With GGA-PBE, we obtain for Cu replacing Zn (CuZn) in trigonal CdMgO$_3$Zn [P3m1] (1 in 4) a theoretical largest E$_g$ near the Fermi energy of 0.415 eV and a theoretical HOMO-LUMO energy gap ΔE$_{HL}$ of 0.415 eV.

Calculations on a (1 1 0)-oriented zinc-blende CdSe surface (12.9 Å film) with TPSS yield an ionization potential (IP) of 5.7 eV. Experimentally, CdSe (wurtzite, P63mc) has an ionisation energy of 6.62 eV ((110) face, photothreshold).

Calculations on D022 NbAl3 [I4/mmm] with WC yield a N(E) within ~0.4 eV of E$_F$ of 0.161 states/eV per atom.

With PET-MAD-S 1.6 (machine-learned potential), we obtain for a 2D form of B$_4$NP$_3$ (remark: doubtful: the cell and its end members may not have kept one structure) a mixing energy relative to isostructural BN and BP sheets of 269.4 meV atom⁻¹.

With SevenNet-0 (machine-learned potential), we obtain for AlIn3 [Pm-3m] a formation energy per atom of 0.1 eV per atom.

Calculations on a (1 1 0)-oriented zinc-blende HgSe surface [F$\bar{4}$3m] (4.3 Å film) with HSE yield an electron affinity of 4.0 eV.

Calculations on a (11$\bar{2}$0)-oriented trigonal AsGaInN surface [P3m1] (5.7 Å film) with GGA-PBE yield an ionization potential (IP) of 5.1 eV.

Calculations on a (0 1 0)-oriented monoclinic AlAs$_2$Ga surface [Cm] (4.0 Å film) with PBE+D3(BJ) yield an ionization potential (IP) of 5.5 eV.

Calculations on a (11$\bar{2}$0)-oriented 2H-CuGaO$_2$ surface (7.6 Å film) with GGA-PBE yield an average nearest-neighbour interatomic distance of 1.878 Å, a separation of the film's two opposite outermost atomic planes of 6.151 Å and a minimum interatomic distance of 1.848 Å.

With GGA-PBEsol, we obtain for CdHgZn3S5 [R3m] a volume per atom of 21 Å³ per atom.

Calculations on a (1 1 0)-oriented monoclinic C$_5$Mo$_6$ surface [C2/m] (13.2 Å film) with GGA-PBEsol yield an electron work function of 4.0 eV.

With LDA, we obtain for a 2D form of rhombohedral SSeW [R3m] (1 layer) (remark: doubtful) an electron effective mass of 0.66 m0.

With GGA-PBEsol, we obtain for Cu replacing Cd (CuCd) in zinc-blende CdTe [F$\bar{4}$3m] (1 in 16) a unit-cell edge length a of 6.445 Å, an average distance from the dopant site to its 4 nearest neighbors of 2.562 Å and a relative change in mean atomic volume of -2.356 %.

Calculations on a neutral Ge-on-Si antisite (GeSi) (site 1 of 5) in triclinic GeSi [P1] (30-atom cell) with HSE06@PBE yield a theoretical largest E$_g$ near the Fermi energy of 1.069 eV and a theoretical HOMO-LUMO energy gap ΔE$_{HL}$ of 1.069 eV. Measurements on Si0.5Ge0.5 (alloy, amorphous) find an optical gap of 1.45 eV (film, hydrogenated a-Si,Ge:H, about 50 at.% Ge, glow discharge, Tauc plot).

Calculations on Ca2FeO3Cl [P4/nmm] with optB88-vdW yield a theoretical energy gap of 0.0 eV. Experiment gives it an optical gap of 2.19 eV (from a direct-gap Tauc fit, at an unstated temperature, by optical absorption).

Calculations on KTiS2 [R-3m] with GGA-PBE yield a N(E) within ~0.2 eV of E$_F$ of 0.445 states/eV per atom, an average Fermi velocity of 1.961 10⁵ m/s, a spin polarization around the Fermi energy of 59.69 % and a largest local spin magnetic moment μ$_{spin}$ of 0.674 Bohr magnetons.